Simulation summary

tetragonal AlBP₂ in P4̄m2 by DFT-PBEsol -> crystallographic density Dx 2.639 g/cm^3, mean nearest-neighbour distance 2.110 Å, average distance from B to its 4 nearest neighbors 2.043 Å, average distance from Al to its 4 nearest neighbors 2.312 Å
orthorhombic Fe₂Co₃PtNi₂ in Fmm2 by DFT-PBEsol -> crystallographic density Dx 11.10 g/cm^3, mean nearest-neighbour distance 2.478 Å, lattice parameter a 5.047 Å, unit cell dimension b 8.145 Å, length of lattice vector c 8.744 Å, average distance from Pt to its 12 nearest neighbors 2.524 Å
Ta5NbCN2 in P1 by DFT-PBE -> crystallographic density Dx 14.07 g/cm^3, mean nearest-neighbour distance 2.170 Å, lattice parameter a 4.951 Å, unit cell dimension b 5.340 Å, length of lattice vector c 5.346 Å, average distance from N to its 6 nearest neighbors 2.171 Å
monoclinic Nb₃WS₅Te₃ in Cm by PBE+D3(BJ) -> crystallographic density Dx 6.669 g/cm^3, mean nearest-neighbour distance 2.518 Å, lattice parameter a 26.09 Å, unit cell dimension b 3.323 Å, length of lattice vector c 5.832 Å, ∠(a, c) of the conventional cell 97.95 °
monoclinic RbSnCl₃ in P2₁/m by DFT-PBEsol -> crystallographic density Dx 3.214 g/cm^3, mean nearest-neighbour distance 2.689 Å, lattice parameter a 5.714 Å, unit cell dimension b 7.204 Å, length of lattice vector c 8.143 Å, ∠(a, c) of the conventional cell 106.8 °
Cu2In2HfSnO8 in Imm2 by DFT (r2SCAN) -> crystallographic density Dx 7.222 g/cm^3, mean nearest-neighbour distance 2.044 Å, lattice parameter a 6.139 Å, unit cell dimension b 6.395 Å, length of lattice vector c 9.158 Å, average distance from Sn to its 4 nearest neighbors 2.036 Å
orthorhombic Co₄HfZrSi₂Ge₂ in Amm2 by DFT-PBEsol -> crystallographic density Dx 8.598 g/cm^3, mean nearest-neighbour distance 2.360 Å, lattice parameter a 5.289 Å, unit cell dimension b 5.293 Å, length of lattice vector c 9.754 Å, average distance from Si to its 5 nearest neighbors 2.245 Å
hexagonal Mn₄SbAs₃ in P6̄m2 by DFT-PBE -> crystallographic density Dx 6.891 g/cm^3, mean nearest-neighbour distance 2.556 Å, lattice parameter a 3.747 Å, length of lattice vector c 11.22 Å, average distance from Sb to its 6 nearest neighbors 2.678 Å, average distance from As to its 6 nearest neighbors 2.547 Å
Ru8Ge2BP in I4mm by DFT (r2SCAN) -> crystallographic density Dx 10.09 g/cm^3, mean nearest-neighbour distance 2.281 Å, lattice parameter a 5.300 Å, length of lattice vector c 11.66 Å, average distance from P to its 5 nearest neighbors 2.341 Å, average distance from B to its 5 nearest neighbors 2.279 Å
orthorhombic SrMgC₂O₆ in Pmc2₁ by DFT (r2SCAN) -> crystallographic density Dx 3.441 g/cm^3, mean nearest-neighbour distance 1.490 Å, lattice parameter a 5.053 Å, unit cell dimension b 6.494 Å, length of lattice vector c 6.821 Å, average distance from Mg to its 7 nearest neighbors 2.266 Å
Si3GeO8 in C2 by DFT-PBE -> crystallographic density Dx 2.566 g/cm^3, mean nearest-neighbour distance 1.639 Å, lattice parameter a 7.206 Å, unit cell dimension b 7.203 Å, ∠(a, c) of the conventional cell 90.29 °, average distance from Si to its 4 nearest neighbors 1.628 Å
monoclinic P₄SeS₅ in Cm by PBE+D3(BJ) -> crystallographic density Dx 3.158 g/cm^3, mean nearest-neighbour distance 2.235 Å, lattice parameter a 12.69 Å, unit cell dimension b 3.417 Å, length of lattice vector c 8.819 Å, ∠(a, c) of the conventional cell 92.24 °
Fe6Co4NiPt in C2/m by DFT-PBE -> crystallographic density Dx 9.451 g/cm^3, mean nearest-neighbour distance 2.467 Å, lattice parameter a 7.978 Å, unit cell dimension b 6.124 Å, length of lattice vector c 6.258 Å, ∠(a, c) of the conventional cell 108.6 °
trigonal Au₃CuBi₂In₂Sn in P3m1 by DFT-PBE -> crystallographic density Dx 10.38 g/cm^3, mean nearest-neighbour distance 2.800 Å, lattice parameter a 4.618 Å, length of lattice vector c 12.31 Å, average distance from Bi to its 10 nearest neighbors 3.312 Å, average distance from Cu to its 10 nearest neighbors 3.067 Å
triclinic Sr₅P₃O₁₂ in P1̄ by DFT-PBE -> crystallographic density Dx 4.776 g/cm^3, mean nearest-neighbour distance 1.909 Å, lattice parameter a 5.587 Å, unit cell dimension b 5.601 Å, length of lattice vector c 8.036 Å, average distance from P to its 6 nearest neighbors 1.880 Å
Cs2MgCdBr6 in P-3m1 by DFT-PBEsol -> crystallographic density Dx 4.460 g/cm^3, mean nearest-neighbour distance 2.908 Å, lattice parameter a 7.584 Å, length of lattice vector c 6.593 Å, average distance from Cd to its 6 nearest neighbors 2.756 Å, average distance from Mg to its 6 nearest neighbors 2.677 Å
cubic Cu₃Pt in Pm3̄m by DFT-PBE -> crystallographic density Dx 12.34 g/cm^3, mean nearest-neighbour distance 2.637 Å, lattice parameter a 3.730 Å, average distance from Pt to its 12 nearest neighbors 2.637 Å, average distance from Cu to its 12 nearest neighbors 2.637 Å; vs observed: a = 3.717 Å (cubic)
rhombohedral AlIn₃AsSb₃ in R3m by DFT-PBEsol -> crystallographic density Dx 5.342 g/cm^3, mean nearest-neighbour distance 2.640 Å, lattice parameter a 8.948 Å, length of lattice vector c 10.91 Å, average distance from Al to its 4 nearest neighbors 2.641 Å, average distance from In to its 4 nearest neighbors 2.771 Å
vacancy-ordered double perovskite Cs₂SnCl₆ in Fm3̄m by DFT-PBEsol -> crystallographic density Dx 3.581 g/cm^3, mean nearest-neighbour distance 2.720 Å, lattice parameter a 10.35 Å, average distance from Cs to its 12 nearest neighbors 3.661 Å; vs observed: a = 10.37 Å (K2PtCl6 type (J1_1))
Cu3Au-type Ag₃Au by DFT-PBEsol -> crystallographic density Dx 12.95 g/cm^3, mean nearest-neighbour distance 2.868 Å, lattice parameter a 4.056 Å, average distance from Ag to its 12 nearest neighbors 2.868 Å, average distance from Au to its 12 nearest neighbors 2.868 Å
tetragonal Ti₂TaNbRu₈Al₄ in I4/mmm by DFT-PBE -> crystallographic density Dx 9.248 g/cm^3, mean nearest-neighbour distance 2.652 Å, lattice parameter a 6.137 Å, length of lattice vector c 12.26 Å, average distance from Ta to its 8 nearest neighbors 2.665 Å, average distance from Nb to its 8 nearest neighbors 2.665 Å
cubic Na₄Br₃Cl in Pm3̄m by DFT-PBE -> crystallographic density Dx 2.900 g/cm^3, mean nearest-neighbour distance 2.973 Å, lattice parameter a 5.946 Å, average distance from Cl to its 6 nearest neighbors 2.973 Å, average distance from Br to its 6 nearest neighbors 2.973 Å
hexagonal Hf₃Ru₃BiAsP in P6̄ by DFT-PBEsol -> crystallographic density Dx 12.73 g/cm^3, mean nearest-neighbour distance 2.551 Å, lattice parameter a 6.673 Å, length of lattice vector c 3.901 Å, average distance from As to its 9 nearest neighbors 2.612 Å, average distance from P to its 9 nearest neighbors 2.584 Å
hexagonal LaH3O3 in P63/m by DFT-PBEsol -> crystallographic density Dx 4.586 g/cm^3, mean nearest-neighbour distance 1.199 Å, lattice parameter a 6.476 Å, length of lattice vector c 3.786 Å, average distance from La to its 15 nearest neighbors 2.684 Å; vs observed: density 4.45 g/cm³ (hexagonal), a = 6.529, c = 3.859 Å (hexagonal, powder XRD)
rhombohedral Bi₂InGaO₆ in R3 by DFT-PBE -> crystallographic density Dx 8.127 g/cm^3, mean nearest-neighbour distance 2.127 Å, lattice parameter a 5.731 Å, length of lattice vector c 15.05 Å, average distance from In to its 6 nearest neighbors 2.256 Å, average distance from Ga to its 6 nearest neighbors 2.075 Å
orthorhombic Ti₂WMoS₈ in Pmm2 by PBE+D3(BJ) -> crystallographic density Dx 4.939 g/cm^3, mean nearest-neighbour distance 2.400 Å, lattice parameter a 3.196 Å, length of lattice vector c 5.630 Å, average distance from Ti to its 6 nearest neighbors 2.421 Å
tetragonal Sc₂Au₂SnGe in P4̄m2 by DFT (r2SCAN) -> crystallographic density Dx 8.744 g/cm^3, mean nearest-neighbour distance 2.740 Å, average distance from Sn to its 4 nearest neighbors 2.786 Å, average distance from Ge to its 4 nearest neighbors 2.717 Å
pyrochlore Sn₂Ta₂O₇ by DFT-PBEsol -> crystallographic density Dx 7.916 g/cm^3, mean nearest-neighbour distance 2.075 Å, lattice parameter a 10.61 Å, average distance from Sn to its 2 nearest neighbors 2.297 Å; vs observed: density 8.33 g/cm³ (sukulaite, synthetic), a = 10.475 Å (pyrochlore, powder)
rhombohedral Y₂AlGaO₆ in R3 by DFT-PBEsol -> crystallographic density Dx 5.833 g/cm^3, mean nearest-neighbour distance 1.964 Å, lattice parameter a 5.329 Å, length of lattice vector c 12.87 Å, average distance from Y to its 6 nearest neighbors 2.346 Å
Mg2SeS in P4/mmm by DFT-PBE -> crystallographic density Dx 3.415 g/cm^3, mean nearest-neighbour distance 2.685 Å, average distance from S to its 6 nearest neighbors 2.687 Å, average distance from Se to its 6 nearest neighbors 2.687 Å
monoclinic InGa₂Al₃P₅N in Cm by DFT-PBEsol -> crystallographic density Dx 3.640 g/cm^3, mean nearest-neighbour distance 2.226 Å, lattice parameter a 19.64 Å, unit cell dimension b 3.773 Å, length of lattice vector c 6.569 Å, ∠(a, c) of the conventional cell 109.1 °
triclinic Rb₂Au₂IBr₅ in P1 by DFT-PBEsol -> crystallographic density Dx 5.409 g/cm^3, mean nearest-neighbour distance 2.689 Å, lattice parameter a 7.378 Å, unit cell dimension b 7.475 Å, length of lattice vector c 8.058 Å